{"formula": "InAlP2", "sg": "P-4m2", "case": "under biaxial strain of +0.8% in the (001) plane", "xc": "PET-MAD-S 1.6 (machine-learned potential)", "remark": "without LO-TO splitting", "highest Γ-point phonon frequency [cm⁻¹]": 402}
{"formula": "SnGeO2", "sg": "P4/nmm", "case": "under biaxial strain of -0.8% in the (001) plane", "xc": "rev-vdW-DF2", "strain along the (001) plane normal [%]": 0.489}
{"formula": "TlAlAs2", "sg": "P4/mmm", "xc": "DFT (PBE)", "E_f [eV atom⁻¹]": 0.1}
{"formula": "WMo7N8", "sg": "Cm", "case": "under biaxial strain of -1.5% in the (010) plane", "xc": "SevenNet-0 (machine-learned potential)", "volume [A^3/atom]": 10}
{"formula": "InSbTe3", "case": "ultrathin sheet", "xc": "RPBE", "calculated bandgap [eV]": 0.0}
{"formula": "Ta3Cr3N4", "sg": "P4mm", "case": "constrained to the Ta3W3N4 lattice", "xc": "LAK", "average DOS within approximately ±0.2 eV of the Fermi level [states/eV per atom]": 0.287, "near-E_F spin polarization [%]": -7.06, "highest spin moment of any atom [μ_B]": 3.285}
{"formula": "RbBr", "sg": "Pm-3m", "case": "+2% biaxial strain in the (001) plane, other dimensions held", "expt.": "unstrained RbBr (NaCl structure, Fm-3m): refractive index 1.5528 (at 589 nm, 298 K); unstrained RbBr (NaCl type, Fm-3m): electronic permittivity 2.34", "xc": "DFT-LDA", "ε_∞ (isotropic average)": 3.101, "directionally averaged long-wavelength refractive index": 1.761, "linear birefringence (e-ray index minus o-ray index)": 0.000}
{"formula": "Ga2Al2AsP3", "sg": "Fmm2", "case": "under uniaxial strain of +1% in the [010] direction", "xc": "DFT (PBE)", "directionally averaged hole effective mass (harmonic mean) [m_0]": 0.245, "E(ε) − E(0) [meV/atom]": 0.802, "uniaxial stress σ (positive in tension) [GPa]": 1.188}
{"formula": "Ba3ZrTi2O9", "sg": "P4mm", "xc": "HSE06 hybrid DFT", "calculated min. direct gap [eV]": 3.396}
{"formula": "CrOCl", "case": "ultrathin sheet", "xc": "BLYP", "calculated bandgap [eV]": 0.7}
{"formula": "ScBi2InO6", "sg": "R-3", "xc": "DFT (PBEsol)", "compression modulus [GPa]": 98}
{"formula": "Y3Ir2Ga2Sb2", "sg": "C2/m", "xc": "SevenNet-0 (machine-learned potential)", "volume [A^3/atom]": 21}
{"formula": "O3-NaRhO2", "case": "under biaxial strain of -1.5% in the (0001) plane", "xc": "MACE-MPA-0+D3(BJ) (machine-learned potential)", "E(ε) − E(0) [meV/atom]": 4.287, "average of the two in-plane principal stresses (tension taken as positive) [GPa]": -4.202}
{"formula": "MoO3", "sg": "Cmcm", "case": "under an applied pressure of 1 GPa", "expt.": "MoO3 (Pnma) at ambient pressure: volume 12.69 Å³/atom (diffraction)", "xc": "rev-vdW-DF2", "volume [A^3/atom]": 12}
{"formula": "MgHfTa2O8", "sg": "C2", "xc": "DFT (PBE)", "length of lattice vector a [Å]": 6.804, "b-axis lattice constant [Å]": 10.80, "cell parameter along the c axis [Å]": 4.942, "theoretical density [g/cc]": 8.516, "average nearest-neighbor distance [Å]": 1.952, "β angle of the conventional unit cell [degrees]": 131.9}
{"formula": "InY2AlN4", "sg": "P3m1", "xc": "DFT (PBEsol)", "remark": "doubtful", "static k value": 13}